DFT results

[DFT-HSE06] monoclinic Nb2VTe4 (C2/m): computed bandgap = 0.00 eV
[DFT-HSE06] TlBe2CrF8 (R-3): max. abs. magnetic moment per Cr atom (within atomic spheres) = 2.44 Bohr magnetons
[r2SCAN+rVV10] GeSbF5 (P1): elastic constant C45 = -0.4 GPa, elastic constant C46 = 1.0 GPa, elastic constant C56 = 1.5 GPa
[DFT-HSE06] Bi2Te2Se (P21/m): computed minimum direct energy gap = 1.02 eV, computed band-gap energy (incl. SOC) = 0.16 eV, computed direct band gap with SOC = 0.37 eV; vs measured: Bi2Te2Se (R-3m): band gap 0.29 eV (maximum of Bi2Te3-Bi2Se3 solid solutions, near this composition); Bi2Te2Se (tetradymite, rhombohedral, R-3m): band gap 0.26 eV (powder, 300 K, diffuse reflectance FT-IR)